Calculated properties

Formula; Symmetry; Case; measured; Theory; Remark; Result
PtPd2; No. 69; -; -; PBEsol; -; atomic volume 14.7 A^3/atom
Bi2RuVO6; P4/mmm; at 8 GPa; -; vdW-DF-C09; -; theoretical band gap 0.00 eV
CoAgCu6; No. 123; -; -; EAM (force field); -; atomic volume 12.6 A^3/atom
B3N2P; No. 44; uniaxial strain ∥ [100]: -0.8%; -; GFN1-xTB (tight binding); -; effective mass of electrons 0.65 m_e
GaAlN2; R3m; +3% biaxial strain in the (0001) plane; -; PW91; without LO-TO splitting; highest optical phonon frequency at Γ 687 cm^-1
InGaAsSb; No. 160; at p = 2 GPa; -; PBE; without LO-TO splitting; highest optical phonon frequency at Γ 240 cm^-1
cerium antimonide; No. 225; ε_biax = +2% in the (001) plane; unstrained CeSb (field-aligned paramagnetic phase above the 1/3 plateau, Fm-3m): saturation moment per atom = 1 μB (single crystal, SQUID magnetometry); PBE; -; total magnetic moment per atom 0.41 μ_B/atom
NbMoS4; No. 187; ε_biax = +4.5% in the (0001) plane; -; r2SCAN+SOC; -; DOS near EF (about ±0.2 eV) 0.486 states/eV per atom
NiCu5; No. 123; uniaxial strain ∥ [100]: -0.5%; -; PET-OMat-S (machine-learned potential); -; atomic volume 11.6 A^3/atom
Zr2V3Pb3Si; No. 189; -; -; PBE; -; atomic volume 19.8 A^3/atom
Tl2Ga2SSe3; -; 2D sheet; -; PBE+D3(BJ); doubtful; ionization energy 6.31 eV
ZrGeTe; No. 129; -; -; LDA; -; lowest ω_opt(Γ) (< 0 if imaginary) 95.88 cm^-1
Ti3VSi2Ge2; No. 47; at p = 8 GPa; -; PBE; -; DOS near EF (about ±0.2 eV) 0.641 states/eV per atom
2H-tungsten disulfide; -; -; -; rev-vdW-DF2; -; "C33 52.32 GPa; C44 17.48 GPa; ν_VRH 0.206"
SnCO4; No. 125; -; -; MACE-MPA-0 (machine-learned potential); -; heat of formation -1.11 eV per atom
rutile vanadium dioxide; No. 136; FM spin arrangement; -; rSCAN; -; "DOS near EF (about ±0.4 eV) 0.473 states/eV per atom; DOS spin polarization near EF 99.99 %; largest on-site spin moment 0.941 μ_B"